hexagonal CsCdCl3: theory against experiment

Volume. Calculations give 28.9 Å³/atom with r2SCAN+rVV10. Measurements give 29.21 Å³/atom (diffraction).

Formation energy. Calculations give -1.864 eV/atom with r2SCAN+rVV10. Experiment gives -873 kJ/mol, or -1.81 eV/atom (formation enthalpy, 6-layer polytype, powder, 298.1 K, solution calorimetry).

Band gap. Calculations give 4.00 eV with HSE06 and 3.28 eV with r2SCAN+rVV10. Measurements give 4.75 eV (optical gap, optical absorption).